theta-MnN (space group I4/mmm), uniaxially strained by -1.5% along [110]
functional: EV93
density of states within about 0.4 eV of the Fermi level: 0.361 states/eV per atom
largest spin moment on one atom: 3.355 μB
measured: unstrained MnN (theta-MnN, tetragonally distorted NaCl type, I4/mmm): ordered moment = 3.3 μB (for Mn, 300 K, neutron powder diffraction)

Ag4IrCu (space group I422)
functional: BEEF-vdW
resistivity times mean free path, ρλ (along c): 19.98 10⁻¹⁶ Ω m²

CuAlSTe (space group Cc), (001) in-plane biaxial strain of +3%, no out-of-plane cell relaxation
functional: CAM-B3LYP+SOC
theoretical band gap: 4.82 eV

wurtzite BP
functional: GGA-PBEsol
highest zone-centre vibration of the computed cell: 808.0 cm⁻¹

NbPtS₂Se₂ (space group P3̄m1)
functional: rVV10
bulk modulus: 44 GPa

spinel ZnGa2O4 (space group Fd-3m), at 3 GPa
functional: PET-MAD-S 1.6 (machine-learned potential)
volume: 10.2 Å³ per atom

BaSb₂O₄ (space group R3̄m)
functional: GW (G₀W₀@r2SCAN)
theoretical band gap: 3.15 eV

Mg₂Sb₂Se₃SI₂ (space group Cm)
functional: GGA-PBEsol
bulk modulus: 36 GPa

TaWSi₂C₄ (space group P3m1)
functional: GGA-PBEsol
bulk modulus: 226 GPa

Y₂Sc₂CAs₂ (space group I4/mmm)
functional: GGA-PBEsol
lowest optical phonon at the zone centre (negative if imaginary): 103.2 cm⁻¹
resistivity from phonons at 300 K (in the basal plane): 90.41 μΩ cm
resistivity from phonons at 300 K (along c): 111.7 μΩ cm
electron-phonon coupling constant λ: 0.712
electrons' mean free path at 300 K: 1.829 nm

ordered Sr₀.₅Ca₀.₅Ag (space group P4/mmm)
functional: MS-B86bl
theoretical band gap: 0.00 eV

cobalt aluminum indium germanide (Co₄AlIn₂Ge) (space group Pmmm), biaxially strained by +1.5% in the (001) plane
functional: r2SCAN+rVV10
volume: 13.5 Å³ per atom

InAl₂Ga₄P₄Sb₃ (space group Cm)
functional: GGA-PBEsol
formation energy: -0.24 eV per atom

Rh4NiIrAl6 (space group I4/mmm)
functional: GGA-PBEsol
remark: without LO-TO splitting
highest zone-center phonon frequency: 384 cm⁻¹

Cd₅BeS₄Se₂ (space group Pmm2)
functional: DFT-LDA
formation energy: -0.66 eV per atom

HgB₂C₈N₈ (space group P3̄m1)
functional: HSE06+D3
lowest optical phonon at the zone centre (negative if imaginary): 40.87 cm⁻¹

Ba4PI4Br (space group C2/m), +1.6% biaxial strain in the (100) plane, other dimensions held
functional: r²SCAN
mean distance to the nearest neighbour: 3.368 Å
shortest distance from I to its first shell of neighbours: 3.421 Å
longest distance from I to its first shell of neighbours: 3.651 Å

KLiSe₆At₂ (space group R3)
functional: HSE
formation energy: -0.35 eV per atom

AgAlSiS₄ (space group I4̄)
functional: DSH
theoretical band gap: 4.25 eV

ordered K₂Se₀.₅Te₀.₅ (space group R3̄m)
functional: MACE-MPA-0 (machine-learned potential)
formation energy: -1.07 eV per atom

Cd₅ZnSe₄Te₂ (space group P3m1)
functional: HSE
theoretical smallest direct gap: 0.850 eV

cesium indium iodide (CsIn₄I₅) (space group I4/m)
functional: WC
theoretical band gap: 1.85 eV

rubidium tin mercury telluride (Rb₂SnHg₂Te₄) (space group C2/m)
functional: PET-OMAD-S (machine-learned potential)
lowest optical phonon at the zone centre (negative if imaginary): 27.11 cm⁻¹

CuCNSe (space group P6₃mc)
functional: r²SCAN
mean lattice thermal conductivity at 300 K: 2.707 W/(m K)
lattice thermal conductivity across the c axis at 300 K: 2.084 W/(m K)
lattice thermal conductivity along the c axis at 300 K: 3.953 W/(m K)
mean lattice thermal conductivity at 300 K with a single isotope of each element: 2.715 W/(m K)

Zn₂SnSiAs₄ (space group I4̄2m)
functional: MACE-MPA-0 (machine-learned potential)
elastic constant C44: 36.24 GPa
Poisson's ratio (Hill average): 0.313
longitudinal speed of sound in a polycrystal: 4.578 km/s
transverse speed of sound in a polycrystal: 2.388 km/s
elastic Debye temperature: 275.1 K

Ti₃VC₂Si₂ (space group P3m1)
functional: MACE-MPA-0 (machine-learned potential)
shear modulus (Hill average): 106.0 GPa
Young's modulus (Hill average): 262.8 GPa
elastic constant C11: 311.6 GPa
elastic constant C12: 121.3 GPa
elastic constant C13: 101.2 GPa
elastic constant C33: 254.6 GPa

KIF₆ (space group R3̄)
functional: GGA-PBEsol
elastic constant C13: 5.25 GPa
elastic constant C33: 22.50 GPa
elastic constant C44: 5.34 GPa
Poisson's ratio (Hill average): 0.297

InGa₂NSb₂ (space group Cm)
functional: revTPSS
remark: doubtful: it includes the strain energy of another functional's geometry
formation energy: 0.09 eV per atom

Ga₃BP₄ (space group R3m)
functional: GGA-PBEsol
remark: without LO-TO splitting
highest zone-center phonon frequency: 718 cm⁻¹

PdAg2Sn4 (space group R-3m)
functional: DFT-LDA
volume: 22.2 Å³ per atom

CsKSb2SSe3 (space group P1)
functional: PET-OMAD-S (machine-learned potential)
transverse speed of sound in a polycrystal: 1.315 km/s
elastic Debye temperature: 132.3 K

HgCd₃STe₃ (space group Amm2)
functional: r²SCAN
density: 6.035 g/cm³
mean distance to the nearest neighbour: 2.697 Å
lattice constant a: 4.536 Å
lattice constant b: 9.073 Å
lattice constant c: 12.74 Å
mean distance from the Cd site to its 4 nearest neighbours: 2.775 Å